DFT results

MnZnO2 [P-6m2] / vdW-DF-cx (remark: not the ground state) / ΔEf -1.51 eV/atom
rocksalt SnSe, (110)-plane biaxial strain: +2.4% / PET-OMat-S (machine-learned potential) / atomic volume 28.6 Å3/atom [expt.: unstrained SnSe (Fm-3m): volume = 27.27 Å³/atom (diffraction)]
Ga2InP3 [P3m1], under 8 GPa pressure / GW (G0W0@PBE) / calculated min. direct gap 1.971 eV
Fe2PdPt [C2/m] / SevenNet-0 (machine-learned potential) / lowest optical-branch frequency at the BZ center (negative for an imaginary mode) 91.83 1/cm
PbZrO3 [Amm2], -0.75% uniaxial strain along [010] / GGA-PBE / calculated bandgap 2.65 eV
Sn6Ni2Co [I4/mmm], (001)-plane biaxial strain: -2.4% / WC / atomic volume 19.0 Å3/atom
AgZr2 [Cmmm] / GGA-PBE / atomic volume 20.9 Å3/atom [expt.: AgZr2 (I4/mmm): volume = 21.08 Å³/atom (diffraction)]
TiTaC2 [R-3m], ε_[1-100] = -1.2%, uniaxial / GGA-PBE / c-axis length 15.29 Å / D_calc 9.847 g/cm^3 / average distance from each atom to its closest neighbor 2.185 Å / minimum first-shell distance around Ti 2.179 Å / maximum first-shell Ti–neighbour separation r_max 2.194 Å / mean ε_trans 0.263 %